Computed values

InAlAsSb [P3m1], (11-20) surface, 10.8 Å film; HISS+SOC; theoretical energy gap: 1.51 eV
ordered Ba0.5Sr0.25Ca0.25 [F-43m], Cd atom occupying a Ca lattice site (Cd_Ca), 1 out of 8; vdW-DF3-opt2; average DOS within approximately ±0.4 eV of the Fermi level: 1.484 states/eV per atom
HfTiCrIr [I4/mmm]; PBEsol; average DOS within approximately ±0.4 eV of the Fermi level: 0.817 states/eV per atom; electron spin polarization in an energy window around EF: -15.05 %; GH: 79.18 GPa; modulus of elasticity (Hill average): 207.7 GPa; maximum site-projected spin moment: 0.604 μB; mixing energy relative to Hf2CrIr and Ti2CrIr in the P4/mmm structure: 37.56 meV per atom
ordered Sr1.5Ca0.5SnO4 [Amm2]; PBEsol; electron effective mass m*: 0.35 m₀
ε-Ti2N [P42/mnm], vanadium atom occupying a Ti lattice site, 25% V doping; r2SCAN (remark: doubtful: the average over energy may be far from the value at the Fermi level itself, and can even change the other way); average DOS within approximately ±0.4 eV of the Fermi level: 0.553 states/eV per atom
(1 0 0)-oriented Ba6Mg2In surface [Fmmm], 6.1-Å-thick slab; HSE06; work function: 2.44 eV
Hf2Nb2Ta3TiC8 [P1]; PBEsol; ΔHf: -0.81 eV per atom
RhNi3, (100)-oriented film, ~8 Å slab cut parallel to {0001} of the hexagonal parent structure, with Co occupying the outermost Ni sites; PBEsol; work function: 5.23 eV
L21 Co2FeSi, Rh atom occupying a Si lattice site (Rh_Si), 1 out of 8; HSE06 (remark: doubtful: it includes the strain energy of another functional's geometry); substitutional energy: 2.44 eV
SrRhGa3 [I4mm]; PBEsol; average DOS within approximately ±0.2 eV of the Fermi level: 0.526 states/eV per atom; GH: 29.41 GPa; modulus of elasticity (Hill average): 77.92 GPa; elastic stiffness constant C11: 112.1 GPa; elastic stiffness constant C12: 34.85 GPa; elastic stiffness constant C13: 65.69 GPa
(0 1 0)-oriented BeZnS2 surface [Pmc21], 6.3-Å-thick slab; PET-OMAD-S (machine-learned potential); surface energy per unit area: 0.55 J m-2
Y6BiSe5 [C2/m], neutral B interstitial, 36-atom cell, from the pure elements; mBEEF (remark: doubtful: it includes the strain energy of another functional's geometry); formation energy E_f: 2.48 eV
Ag4Al3 [I4mm], Si atom occupying an Al lattice site (Si_Al) (site 1 of 3), 1 out of 15; r2SCAN (remark: doubtful); average DOS within approximately ±0.4 eV of the Fermi level: 0.314 states/eV per atom
(10-10)-oriented Ca2Zn3Al surface [P63/mmc], 4.8-Å-thick slab; PET-OMat-S (machine-learned potential); surface energy per unit area: 0.61 J m-2
(10-10)-oriented MgPd3Au3 surface [P63/m], 12.8-Å-thick slab; HSE06 (remark: doubtful: it includes the strain energy of another functional's geometry); surface energy per unit area: 1.17 J m-2
PdNb2Te6, Ir atom occupying a Nb lattice site (Ir_Nb) in a sheet, 1 out of 6; BEEF-vdW (remark: doubtful); work function: 4.84 eV
Ti2RhPdGa2 [P-6m2], neutral vacant Ga site (Va_Ga) (next to 3 Pd, 2 Rh and 6 Ti), pure-element reservoirs, 36-atom supercell; PBEsol; formation energy E_f: 2.29 eV
Ba2Pt3, (110) film, about 7 Å thick, with Ag for the outermost Pt; PBEsol; mean nearest-neighbor separation: 2.812 Å; thickness d from the bottommost to the topmost atom: 6.451 Å; distance from a substituted site to the nearest host atom in the film: 2.776 Å
Li2ZnGeS4 [Pc], Sn substituting for Ge, 1 in 4; r2SCAN; cell parameter a: 6.284 Å; lattice constant b: 6.590 Å; c-axis length: 10.07 Å; average distance from the dopant site to its 4 nearest neighbors: 2.396 Å; relative change in mean atomic volume: 1.698 %
Y3Ir2In4 [P-6], neutral vacant Y site (Va_Y), pure-element reservoirs, 27-atom supercell; r2SCAN; formation energy E_f: 3.60 eV
Hf4FePt [P4/mcc], neutral O interstitial, 24-atom cell, from the pure elements; HSE06 (remark: doubtful: it includes the strain energy of another functional's geometry); formation energy E_f: -4.38 eV
ZrPtGe [Pnma]; optB86b-vdW (remark: doubtful: it includes the strain energy of another functional's geometry); ΔHf: -1.02 eV per atom
LaAlO3 [Imma]; MACE-MPA-0 (machine-learned potential); V/N: 11.2 Å^3/atom [expt.: LaAlO3 (Pm-3m): volume 11.08 Å³/atom (diffraction)]
MoCr2 [Fd-3m], V substituting for Cr, 1 in 16; PBEsol; substitutional energy: -0.11 eV